Mn4Ni5 (I4/mmm)
functional: r2SCAN+rVV10
remark: not the ground state
net spin moment: 1.99 μ_B/atom

HoCsSe2 (R-3m)
functional: DFT (PBEsol)
net spin moment: 1.00 μ_B/atom

HfTiVSe$_6$ (Cm), +1.5% uniaxial strain along [010]
functional: rev-vdW-DF2
net spin moment: 0.13 μ_B/atom

VAu$_2$Ag$_6$ (C2/m)
functional: DFT (PBEsol)
remark: not the ground state
net spin moment: 0.29 μ_B/atom

TiOsFeAl (F-43m)
functional: DFT (PBEsol)
net spin moment: 0.21 μ_B/atom

NiWO4 (P2/c), spins parallel
functional: HSEsol
net spin moment: 0.33 μ_B/atom

Mn2Co21B6 (Fm-3m), -1.5% biaxial strain in the (001) plane
functional: DFT (r2SCAN)
net spin moment: 1.22 μ_B/atom

CsScFe$_2$F$_{10}$ (Pmma)
functional: PBE+U
net spin moment: 0.00 μ_B/atom

Co$_3$Pt$_4$Cu$_5$ (P3m1)
functional: DFT (PBEsol)
net spin moment: 0.47 μ_B/atom

Nb$_3$MnFe$_2$ (P4/mmm)
functional: DFT (PBEsol)
remark: doubtful
net spin moment: 0.29 μ_B/atom

UPtGa$_5$ (P4/mmm)
functional: PBEsol+SOC
remark: doubtful
net spin moment: 0.07 μ_B/atom

CaMnAsH (P4/nmm), at 15 GPa
functional: DFT (r2SCAN)
net spin moment: 0.47 μ_B/atom

Rh$_2$CoAs (I4/mmm)
functional: DFT (PBEsol)
net spin moment: 0.51 μ_B/atom

CaMn$_2$Sb$_2$ (P-3m1)
functional: N12
remark: not the ground state
net spin moment: 0.93 μ_B/atom

Sc3FeO6 (Cmc21), spins ferromagnetic
functional: LAK
net spin moment: 0.50 μ_B/atom

AlVO3 (C2/m), spins parallel
functional: DFT-LDA
net spin moment: 0.39 μ_B/atom

Co$_6$Ru (C2/m)
functional: DFT (r2SCAN)
net spin moment: 1.72 μ_B/atom

TiCoBi (F-43m), on the lattice of TiCoSb
functional: DFT (PBEsol)
net spin moment: 0.00 μ_B/atom

Re$_4$Fe$_2$PtNi$_3$ (P4mm), on the lattice of Mn4Fe2PtNi3
functional: DFT (r2SCAN)
net spin moment: 0.53 μ_B/atom

Pt5Ni4Co (P4/mmm)
functional: r2SCAN+rVV10
net spin moment: 0.74 μ_B/atom

RuTi$_2$O$_6$ (P312), +0.75% biaxial strain in the (0001) plane
functional: hybrid DFT (HSE06)
net spin moment: 0.22 μ_B/atom

VOCl2 (C2/m)
functional: rev-vdW-DF2
remark: doubtful: it relaxed to a cell whose proportions differ from the given one's by over 8%
net spin moment: 0.25 μ_B/atom

Nb2MnSe4 (C2/m), spins alternating (001) planes
functional: DFT (PBEsol)
net spin moment: 0.00 μ_B/atom

USb (P63/mmc), started as wurtzite
functional: DFT (r2SCAN)
net spin moment: 1.50 μ_B/atom

VAu3 (Pm-3m), on the lattice of VRh3
functional: hybrid DFT (HSE06)
net spin moment: 0.96 μ_B/atom

Ba$_3$Tb$_2$O$_5$Cl$_2$ (I4/mmm), +2.4% biaxial strain in the (110) plane, other dimensions held
functional: DFT (r2SCAN)
net spin moment: 1.00 μ_B/atom

Fe$_3$Sn (P6$_3$/mmc), +1% biaxial strain in the (10-10) plane
functional: DFT-LDA
net spin moment: 1.57 μ_B/atom
expt.: Fe3Sn (P63/mmc): net moment = 1.7 μB/atom (at 2 K, by SQUID magnetometry, on a single crystal)

Co$_2$FeNi$_6$ (C2/m)
functional: hybrid DFT (HSE06)
net spin moment: 1.31 μ_B/atom

CrPt$_2$ (I4/mmm)
functional: DFT-LDA
net spin moment: 0.00 μ_B/atom

La2CoO4 (Cmce)
functional: DFT-LDA
net spin moment: 0.25 μ_B/atom

Mn$_5$HgS$_4$Se$_2$ (P3m1), on the lattice of Cd5HgS4Se2
functional: DFT (r2SCAN)
net spin moment: 2.08 μ_B/atom

UIr (P2$_1$/c), +1.5% uniaxial strain along [010]
functional: DFT (PBEsol)
net spin moment: 0.64 μ_B/atom
expt.: unstrained UIr (P21/c): net moment = 0.25 μB/atom